[PET-OMat-S (machine-learned potential)] BaPt (space group R-3m) (remark: without LO-TO splitting): highest zone-center phonon = 142 cm-1
[DFT (PBEsol)] AlB2-type hafnium diboride, -3% [11-20] uniaxial strain (remark: without LO-TO splitting): highest zone-center phonon = 914 cm-1
[r²SCAN+D3(BJ)] monoclinic GeIBr2 (space group C2/m, monoclinic), at a pressure of 8 GPa (remark: without LO-TO splitting): highest zone-center phonon = 342 cm-1
[DFT (PBEsol)] t-lanthanum niobate (remark: without LO-TO splitting): highest zone-center phonon = 792 cm-1 [expt.: LaNbO4 (C2/c): highest zone-centre phonon = 803 cm⁻¹ (at room temperature, by Raman spectroscopy, on a polycrystal)]
[SevenNet-l3i5 (machine-learned potential)] monoclinic LuSbO4 (space group C2/m, monoclinic) (remark: without LO-TO splitting): highest zone-center phonon = 838 cm-1
[r2SCAN meta-GGA] rhombohedral CsRb2BiF6 (space group R3, rhombohedral), +1% (0001) biaxial strain (remark: without LO-TO splitting): highest zone-center phonon = 425 cm-1
[HSE06+D3(BJ)] triclinic SbPO2F6 (space group P-1, triclinic) (remark: without LO-TO splitting): highest zone-center phonon = 1238 cm-1
[PET-OMat-S (machine-learned potential)] Sn5S2Se2Te (space group R3m) (remark: without LO-TO splitting): highest zone-center phonon = 213 cm-1
[rev-vdW-DF2] monoclinic HgPb2Cl4 (space group C2/m, monoclinic), at the lattice parameters of HgPb2Br4 (remark: without LO-TO splitting): highest zone-center phonon = 179 cm-1
[SOGGA] cubic LiAgO (space group F-43m, cubic) (remark: without LO-TO splitting): highest zone-center phonon = 268 cm-1
[DFT (PBEsol)] rhombohedral CsBiS2 (space group R3m, rhombohedral) (remark: without LO-TO splitting): highest zone-center phonon = 249 cm-1
[SevenNet-0 (machine-learned potential)] rhombohedral NaRb2TlF6 (space group R-3, rhombohedral) (remark: without LO-TO splitting): highest zone-center phonon = 438 cm-1
[PET-OMat-S (machine-learned potential)] rhombohedral BaNi2Cd (space group R-3m, rhombohedral), at the lattice parameters of BaRh2Cd (remark: without LO-TO splitting): highest zone-center phonon = 161 cm-1
[r2SCAN meta-GGA] rhombohedral WAl5 (space group R32, rhombohedral) (remark: without LO-TO splitting): highest zone-center phonon = 416 cm-1
[DFT (PBEsol)] trigonal MgZn5S4Te2 (space group P3m1, trigonal) (remark: without LO-TO splitting): highest zone-center phonon = 339 cm-1
[r2SCAN meta-GGA] monoclinic Nb10CoRh (space group C2/m, monoclinic), -3% (100) biaxial strain (remark: without LO-TO splitting): highest zone-center phonon = 259 cm-1
[optB88-vdW] tetragonal YIrP2 (space group I-4m2, tetragonal) (remark: without LO-TO splitting): highest zone-center phonon = 365 cm-1
[PET-OMat-S (machine-learned potential)] SrIrAs (space group P63/mmc) (remark: without LO-TO splitting): highest zone-center phonon = 238 cm-1
[PET-OMat-S (machine-learned potential)] monoclinic Mg3PCl3 (space group Pm, monoclinic) (remark: without LO-TO splitting): highest zone-center phonon = 420 cm-1
[r2SCAN meta-GGA] tetragonal AlB2As3 (space group I-4m2, tetragonal), at a pressure of 5 GPa (remark: without LO-TO splitting): highest zone-center phonon = 685 cm-1
[PET-OMat-S (machine-learned potential)] monoclinic Ni5PdB6 (space group Cm, monoclinic) (remark: without LO-TO splitting): highest zone-center phonon = 740 cm-1
[PET-MAD-S 1.6 (machine-learned potential)] orthorhombic Hg4MgS4Te (space group Imm2, orthorhombic) (remark: without LO-TO splitting): highest zone-center phonon = 343 cm-1
[rVV10] trigonal Ga6Se5S (space group P3m1, trigonal), +2.4% [1-100] uniaxial strain (remark: without LO-TO splitting): highest zone-center phonon = 298 cm-1
[r2SCAN meta-GGA] zinc-blende SiGe, +2.25% [110] uniaxial strain (remark: without LO-TO splitting): highest zone-center phonon = 415 cm-1 [expt.: Si0.5Ge0.5 (diamond-type random alloy, Fd-3m): highest zone-centre phonon = 490 cm⁻¹ (film, 300 K, Raman scattering)]
[DFT (PBEsol)] trigonal Pt2Zn2Sn (space group P-3m1, trigonal) (remark: without LO-TO splitting): highest zone-center phonon = 207 cm-1
[MACE-MPA-0 (machine-learned potential)] rhombohedral CsSbS2 (space group R-3m, rhombohedral) (remark: without LO-TO splitting): highest zone-center phonon = 226 cm-1
[r2SCAN meta-GGA] trigonal Mg3Cd2HgS6 (space group P3m1, trigonal) (remark: without LO-TO splitting): highest zone-center phonon = 393 cm-1
[r2SCAN meta-GGA] tetragonal TiMoVCrC2 (space group P4mm, tetragonal) (remark: without LO-TO splitting): highest zone-center phonon = 716 cm-1
[PET-OMat-S (machine-learned potential)] trigonal MgHgZn2Te4 (space group P3m1, trigonal) (remark: without LO-TO splitting): highest zone-center phonon = 261 cm-1
[PET-MAD-S 1.6 (machine-learned potential)] monoclinic VP2 (vanadium diphosphide) (space group C2/m, monoclinic), uniaxial ε_[001] = +1.6%, ε_⊥ = 0 (remark: without LO-TO splitting): highest zone-center phonon = 413 cm-1
[r²SCAN+D3(BJ)] orthorhombic SiC (silicon carbide) (space group Cmmm, orthorhombic), at a pressure of 3 GPa (remark: doubtful: the k-mesh, or the interpolation on it, may be too coarse; without LO-TO splitting): highest zone-center phonon = 1460 cm-1 [expt.: SiC (3C (zinc blende), F-43m) at ambient pressure: highest zone-centre phonon = 797.5 cm⁻¹ (292 K, FTIR reflectance)]
[r2SCAN meta-GGA] VGaF6 (space group R-3), +1.5% biaxial strain in the (0001) plane (remark: without LO-TO splitting): highest zone-center phonon = 654 cm-1